Simulation summary

formula	symmetry	method	volume [Å³/atom]	experiment
Pb3Se2S	Cmcm	r²SCAN	29	-
NaBa₂Sr₂Ta₃O₁₂	Fmmm	GGA-PBEsol	14	-
SrZn₂	P6₃/mmc	r2SCAN+D3(BJ)	22	SrZn2 (Imma): volume 24.28 Å³/atom (diffraction)
CdZnTe₂	Pmc2₁	SOGGA	31	-
CuGaGe3	P3121	PET-OMat-S (machine-learned potential)	18	-
Sc5Co4Pd	P4/mmm	r²SCAN	15	-
Pt₂S₃Se	P2/m	HSE06+D3	19	-
BaIrNiZn	R3m	r²SCAN	22	-
CoRh₂Se₂S₂	Imma	r²SCAN	17	-
TaCo4Ga3	I4/mmm	r2SCAN+rVV10	12	-
CaMgSn2P4O16	C2/m	r²SCAN	12	-
Pt₉LiAg₂	P3̄m1	r²SCAN	15	-
Ta3Te2Se4	Cm	r2SCAN+D3(BJ)	24	-
Fe₂Co₃Pd₃	P1̄	EAM (force field)	13	-
IrBiS	P213	PET-OMAD-S (machine-learned potential)	19	-
Sr2PdAu5Ga2	P4mm	MACE-MPA-0 (machine-learned potential)	23	-